Simulation summary

HSE06+D3(BJ) predicts that triclinic C<sub>6</sub>H<sub>10</sub>Cl<sub>4</sub>N<sub>4</sub>Pt (P-1, no. 2) has a theoretical band gap of 3.83 eV.
HSE gives tetragonal Ag<sub>2</sub>BeGeS<sub>4</sub> (I-42m, no. 121) a theoretical band gap of 1.87 eV.
TASK predicts that layered hexagonal MgMoN<sub>2</sub> ([11-20] axis strained uniaxially by +0.5%) has a mean electron effective mass of 0.56 electron masses.
r²SCAN predicts that monoclinic ordered Hg<sub>0.25</sub>Cd<sub>0.25</sub>Zn<sub>0.5</sub>Te<sub>0.25</sub>Se<sub>0.75</sub> (Pm, no. 6) (remark: doubtful: the gap is so narrow that the bands may be inverted) has a hole mass (harmonic mean over directions) of 0.126 m_e.
SG4 predicts that monoclinic Co<sub>2</sub>NiRhW<sub>2</sub> (C2, no. 5) ((001)-plane biaxial strain: +1.6%, cell clamped out of plane) has a theoretical band gap of 0.00 eV.
HSE gives SnTaNbTe6 (Cm) a theoretical band gap of 0.00 eV.
HLE17 gives huntite-type Al<sub>3</sub>B<sub>4</sub>O<sub>12</sub>Y (P = 8 GPa) (remark: doubtful) a hole mass (harmonic mean over directions) of 8.944 m_e.
AM05 predicts that monoclinic Se<sub>3</sub>Ta<sub>2</sub> (P2<sub>1</sub>/m, no. 11) has a density of states within about 0.2 eV of the Fermi level of 0.434 states/eV per atom.
r²SCAN+SOC predicts that Ge4Si7C (P3m1) (+1.5% biaxial strain in the (0001) plane) has a volume of 19.8 Å³ per atom.
PBEsol+D3 predicts that monoclinic AsCaZn (C2/m, no. 12) (remark: without LO-TO splitting) has a highest zone-center phonon frequency of 247 cm⁻¹.
PBEsol0 predicts that Sr2SnO4 (P42/ncm) (-1% uniaxial strain along [001]) has a theoretical smallest direct gap of 5.290 eV and a median energy of the optical transitions of 11.39 eV. Measurements on unstrained Sr2SnO4 (Cmce) find an optical gap of 4.6 eV (roughly, at an unstated temperature, by optical absorption).
GGA-PBEsol predicts that monoclinic Mg<sub>2</sub>PbSrTe<sub>4</sub> (P2/m, no. 10) has a shear modulus (Hill average) of 23.11 GPa, a Young's modulus (Hill average) of 59.16 GPa, a Poisson's ratio (Hill average) of 0.280, a longitudinal speed of sound in a polycrystal of 3.588 km/s and a transverse speed of sound in a polycrystal of 1.983 km/s.
r²SCAN+D3(BJ) gives TiHfZrTaSe8 (Cm) (at 2 GPa) a volume of 22.4 Å³ per atom.
LDA predicts that hexagonal CGaMo<sub>2</sub> (P-6m2, no. 187) (remark: doubtful: the average over energy may be far from the value at the Fermi level itself, and can even change the other way) has a density of states within about 0.2 eV of the Fermi level of 0.575 states/eV per atom.
DD-PBE0 predicts that tetragonal ordered Cs<sub>0.25</sub>Rb<sub>0.25</sub>K<sub>0.5</sub>SrBi (I4mm, no. 107) (biaxial ε<sub>∥</sub> = +1.6%, (001) plane) has a theoretical smallest direct gap of 1.320 eV and a median energy of the optical transitions of 3.460 eV.
r²SCAN gives monoclinic Cu<sub>5</sub>SrTe<sub>6</sub> (C2/m, no. 12) a density of 6.384 g/cm³, a mean distance to the nearest neighbour of 2.624 Å, a lattice constant a of 7.807 Å, a lattice constant b of 12.15 Å, a lattice constant c of 7.035 Å and a β of the conventional cell of 114.1 °.
SevenNet-l3i5 (machine-learned potential) predicts that W3MoO12 (Pmm2) (+1% biaxial strain in the (010) plane) has a volume of 14.7 Å³ per atom.
PET-OMAD-S (machine-learned potential) gives tetragonal ordered Sr<sub>0.5</sub>Ca<sub>0.5</sub>B<sub>2</sub>C<sub>2</sub> (P4/mcc, no. 124) a bulk modulus of 135 GPa.
r²SCAN predicts that tetragonal Fe<sub>2</sub>Ni<sub>3</sub>PtV<sub>2</sub> (I4mm, no. 107) (same cell size and shape as Mn<sub>2</sub>Fe<sub>2</sub>PtNi<sub>3</sub>) (remark: doubtful: it relaxed to a cell whose proportions differ from the given one's by over 8%) has a transverse speed of sound in a polycrystal of 2.616 km/s and an elastic Debye temperature of 375.7 K.
r²SCAN predicts that a 2D form of B<sub>2</sub>NSb (+2.25% in-plane biaxial strain) has a theoretical smallest direct gap of 0.446 eV.
r²SCAN+D3(BJ) gives orthorhombic CSe<sub>2</sub> (Cmce, no. 64) (P = 4 GPa) a bulk modulus of 27 GPa.
r²SCAN predicts that rhombohedral BaGa<sub>2</sub>O<sub>7</sub>P<sub>2</sub> (R32, no. 155) (remark: doubtful: the cell's symmetry or starting geometry may have kept it from a lower structure) has a volume of 17.0 Å³ per atom.
PBEsol+DMFT gives tetragonal CoIn<sub>2</sub>Sc<sub>3</sub> (P4/mmm, no. 123) (P = 5 GPa) a largest lasting moment of a d shell in the paramagnet of 0.357 μB, a largest instantaneous moment of a d shell of 1.461 μB and a mass enhancement of the quasiparticles of 1.220.
r²SCAN predicts that rhombohedral Ag<sub>6</sub>PS<sub>6</sub>Sb (R3, no. 146) has a volume of 22.0 Å³ per atom.